Simulation summary

Li4PdCdIn2 (R3m), neutral Cd-on-Li antisite (site 2 of 4), 32-atom cell, from the pure elements
functional: LAK
remark: doubtful: it includes the strain energy of another functional's geometry
formation energy E_f: 0.33 eV

hexagonal BiTeCl (P6_3mc, no. 186), isolated sheet, 1 layer thick
functional: HSE06@PBE
calculated smallest direct gap: 2.485 eV
experiment: bulk BiTeCl (polar hexagonal layered, P63mc): band gap = 0.7 eV (optical spectroscopy)

hexagonal InS (P6_3/mmc, no. 194), isolated sheet, 4-layer slab
functional: DFT (LDA)
E_vac − E_CBM: 5.23 eV

C (R-3m), neutral C vacancy (site 2 of 2), 36-atom cell, from the pure elements
functional: LCBOP (force field)
remark: doubtful: it includes the strain energy of another functional's geometry
formation energy E_f: 7.90 eV

rhombohedral CdI2 (R-3m, no. 166), isolated sheet, 3-layer slab
functional: r²SCAN+rVV10
ionisation energy: 6.58 eV

tetragonal CuScSe2 (I-42d, no. 122), (110) surface plane, slab thickness = 4.0 Å
functional: rev-vdW-DF2
ionisation energy: 5.61 eV

hexagonal WAsBr (P6_3mc, no. 186), isolated sheet, 1 layer thick
functional: optB88-vdW
remark: doubtful: it includes the strain energy of another functional's geometry
E_form: 0.02 eV/atom

MoSSe, bismuth dopant on a molybdenum site (Bi_Mo) (next to 4 S and 2 Se) in a sheet, 25% Bi substitution
functional: SCAN
vacuum work function: 5.51 eV